Y2Ir3Ge5 (Ibam): calculated and measured properties

### Band gap
| source | value | notes |
|---|---|---|
| r2SCAN meta-GGA | 0.00 eV | calculated |
| measured | 0 eV | a metal, no gap |